{"compound": "K5Ti2F13", "space_group": "Cm", "method": "r²SCAN", "bulk modulus B0 [GPa]": 19}
{"compound": "Sc3ZrO5N", "space_group": "I212121", "method": "r2SCAN+rVV10", "bulk modulus B0 [GPa]": 192}
{"compound": "TiMn2", "space_group": "R-3m", "method": "r²SCAN", "bulk modulus B0 [GPa]": 70}
{"compound": "SbAs", "space_group": "C2/m", "method": "r2SCAN+D4", "bulk modulus B0 [GPa]": 25}
{"compound": "SrSn2Sb2", "space_group": "R-3m", "method": "r2SCAN+rVV10", "bulk modulus B0 [GPa]": 41}
{"compound": "FeSiO3", "space_group": "Pbca", "method": "r2SCAN+U+rVV10", "bulk modulus B0 [GPa]": 110, "experiment": "bulk modulus 101 GPa (ferrosilite (orthorhombic pyroxene), single crystal, 298 K, adiabatic)"}
{"compound": "CaReSiO5", "space_group": "C2/c", "method": "r²SCAN", "bulk modulus B0 [GPa]": 133}
{"compound": "LiMn2O4", "space_group": "Imma", "method": "r2SCAN+U", "bulk modulus B0 [GPa]": 132, "experiment": "LiMn2O4 (cubic spinel, Fd-3m): bulk modulus 119 GPa (powder, 300 K, high-pressure synchrotron XRD)"}
{"compound": "cubic SrCrO3", "system": "NSP calculation", "method": "r²SCAN", "bulk modulus B0 [GPa]": 207, "experiment": "SrCrO3 (perovskite, Pm-3m): bulk modulus 178 GPa (298 K, high-pressure x-ray diffraction)"}
{"compound": "Pd2In", "space_group": "Pnma", "method": "r2SCAN+rVV10", "bulk modulus B0 [GPa]": 156}
{"compound": "Ba3SnO", "space_group": "P63/mmc", "method": "r2SCAN+rVV10", "bulk modulus B0 [GPa]": 33}
{"compound": "VSe2", "space_group": "P-3m1", "method": "DFT-LDA", "bulk modulus B0 [GPa]": 53, "experiment": "bulk modulus 46.5 GPa (1T trigonal, 300 K, high-pressure powder x-ray diffraction)"}
{"compound": "SrNi3O6", "space_group": "C2/m", "method": "r2SCAN+U", "bulk modulus B0 [GPa]": 112}
{"compound": "NbRh4Si2", "space_group": "P42/mnm", "method": "r²SCAN", "bulk modulus B0 [GPa]": 228}
{"compound": "TiTaFe6", "space_group": "R-3m", "method": "r²SCAN", "bulk modulus B0 [GPa]": 163}
{"compound": "Co2TeO6", "space_group": "P-31m", "method": "r2SCAN+rVV10", "bulk modulus B0 [GPa]": 82}